At the MACE-MPA-0+D3(BJ) (machine-learned potential) level, InGa2AlO6 in Cm (at 3 GPa) shows a volume per atom of 11.0 Å^3/atom.

According to GGA-PBEsol, HfZrSi2 in P21/c (-1.5% uniaxial strain along [001]) has a DOS within ~0.4 eV of EF of 0.292 states/eV per atom, a strain energy of 2.762 meV atom⁻¹ and a longitudinal stress in uniaxial tension (+) or compression (−) of -3.502 GPa.

At the GGA-PBE level, Co2PdPt in C2/m, no. 12 shows a DOS within ~0.2 eV of EF of 1.040 states/eV per atom, an average Fermi velocity of 3.202 10⁵ m/s, a spin polarization near the Fermi level of -69.14 % and a highest spin moment of any atom of 1.910 μ_B.

According to HSE06+D3(BJ), Bi8Te9 in R-3m has a theoretical Eg of 0.00 eV.

At the EAM (force field) level, Al6CuAg in P4/mmm, no. 123 ((001) in-plane biaxial strain of +0.8%) shows a strain energy of 0.727 meV atom⁻¹ and an average in-plane stress (tensile positive) of 0.882 GPa.

At the LDA level, HgCdSSe in R3m, no. 160 shows a minimum optical phonon frequency ω_min at the Γ point (imaginary modes negative) of 27.74 1/cm.

According to r2SCAN+D3(BJ), Sn5MgO6 in P4mm, no. 99 ((001) in-plane biaxial strain of -0.75%) has an average electron effective mass of 0.37 mₑ.

According to HSEsol, VMoS4 in P-6m2, no. 187 ((0001) in-plane biaxial strain of -2.4%) has a highest spin moment of any atom of 0.930 μ_B.

According to GGA-PBEsol, HfSiC2 in R3m, no. 160 (remark: doubtful) has a hole effective mass (harmonic mean over directions) of 1.207 mₑ.

According to HSEsol, Sc2CuInO4 in P-6m2, no. 187 has a theoretical Eg of 0.00 eV.

According to GGA-PBE, SrPbTi2O6 in Pmm2 has a hole effective mass (harmonic mean over directions) of 0.931 mₑ.

According to SevenNet-l3i5 (machine-learned potential), Gd2SeP in R-3m (remark: without LO-TO splitting) has a highest Γ-point phonon frequency of 260 1/cm.

According to revPBE, Mo2ZrHfN4 in Cm, no. 8 has a theoretical Eg of 0.00 eV.

At the GGA-PBEsol level, In2Ag in C2/m, no. 12 shows an average Ag-site bond length (6 nearest neighbors) of 2.873 angstrom.

Experiment gives unstrained Li2O (Fm-3m) a density of 2010 kg/m³ (298 K, theoretical density). According to GGA-PBEsol, Li2O in Fm-3m, no. 225 ((110) in-plane biaxial strain of +2.4%) has a mass per unit volume of 1.983 g/cc, a ⟨dNN⟩ of 1.988 angstrom, a shortest center-to-vertex distance in the O coordination polyhedron of 1.988 angstrom, a longest center-to-vertex distance in the O coordination polyhedron of 2.033 angstrom and a strain perpendicular to the (110) plane of -1.020 %.

According to LDA, HfVPtTe6 in P3m1 (+1.5% biaxial strain in the (0001) plane) has a DOS within ~0.2 eV of EF of 0.533 states/eV per atom, a spin polarization near the Fermi level of 53.28 % and a highest spin moment of any atom of 1.516 μ_B.

At the LDA level, GeSb2S4 in I-4m2, no. 119 shows a formation energy per atom of -0.28 eV per atom.

At the r²SCAN level, B2 ScRh in Pm-3m shows a Hill-averaged shear modulus GH of 58.42 GPa, a polycrystalline Young's modulus (Hill) of 155.2 GPa, a C11 of 230.0 GPa, a C12 of 110.7 GPa, a C44 of 57.61 GPa and a polycrystalline Poisson's ratio ν (Hill average) of 0.328.

According to GGA-PBEsol, Ni3PtGe2Si2 in Pm, no. 6 has a DOS within ~0.4 eV of EF of 0.302 states/eV per atom.

At the r²SCAN level, TiZrSrBaO6 in Pmmm, no. 47 shows a theoretical Eg of 2.73 eV.

At the LDA level, AgAuPt2 in P2/m, no. 10 (applied [010]–[001] shear of +5.4%) (remark: doubtful) shows an average Fermi velocity of 6.432 10⁵ m/s.

According to GGA-PBEsol, a 2D form of BiAgCl4 has a valence band maximum below the vacuum level of 6.22 eV.

According to r²SCAN, FeBi2LaO6 in R3, no. 146 (at 15 GPa) has a lattice constant a of 5.840 angstrom, a unit-cell parameter c of 13.33 angstrom, a mass per unit volume of 8.966 g/cc, a ⟨dNN⟩ of 2.085 angstrom, a shortest center-to-vertex distance in the Fe coordination polyhedron of 1.963 angstrom and a longest center-to-vertex distance in the Fe coordination polyhedron of 2.076 angstrom.

According to MACE-MPA-0 (machine-learned potential), MgZn3O4 in P3m1 (-0.5% biaxial strain in the (11-20) plane) has a strain energy of 0.339 meV atom⁻¹ and an average in-plane stress (tensile positive) of -0.872 GPa.

At the SCAN level, SnZnNiCo in P4mm, no. 99 ((001) in-plane biaxial strain of +1.2%) shows a DOS within ~0.2 eV of EF of 0.470 states/eV per atom, a spin polarization near the Fermi level of -19.93 % and a highest spin moment of any atom of 1.330 μ_B.

Experimentally, TaN (hcp) has a Young's modulus of 575.6 GPa. According to GGA-PBEsol, TaN in P6_3/mmc, no. 194 has a DOS within ~0.2 eV of EF of 0.252 states/eV per atom, a Hill-averaged shear modulus GH of 214.9 GPa, a polycrystalline Young's modulus (Hill) of 536.4 GPa, a C11 of 556.1 GPa, a C12 of 294.9 GPa and a C13 of 163.4 GPa.

According to SevenNet-l3i5 (machine-learned potential), SnAl2PbO6 in P-3m1, no. 164 has a Hill-averaged shear modulus GH of 41.60 GPa, a polycrystalline Young's modulus (Hill) of 112.5 GPa, a C11 of 161.8 GPa, a C12 of 81.58 GPa, a C13 of 145.3 GPa and a C33 of 219.9 GPa.

At the HSE06@PBE level, a 2D form of WSSe shows a theoretical Eg of 2.12 eV.

At the r²SCAN level, ZrSn2SiO6 in Amm2, no. 38 shows a formation energy per atom of -2.42 eV per atom.

When Sn4Au (Ccce) is measured, a = 6.516 Å (298 K, Bond X-ray diffractometry, on the paper's own axes). When Sn4Au (η, PtSn4 type, Aea2) is measured, the density is 9.2 g/cm³. At the GGA-PBE level, eta-Sn4Au in Ccce, no. 68 shows a lattice constant a of 6.671 angstrom, a b of 11.96 angstrom, a unit-cell parameter c of 6.555 angstrom, a mass per unit volume of 8.534 g/cc and a ⟨dNN⟩ of 2.906 angstrom.

In experiments on TaS2 (2H, P63/mmc) at ambient pressure, the highest zone-centre phonon is 400 cm⁻¹ (Raman spectroscopy). At the r2SCAN+D3(BJ) level, 3R-TaS2 (at 1 GPa) (remark: without LO-TO splitting) shows a highest Γ-point phonon frequency of 411 1/cm.

According to LDA, PdRb2C2 in P-3m1, no. 164 (keeping the K2PdC2 lattice) has a static relative permittivity of 9.8.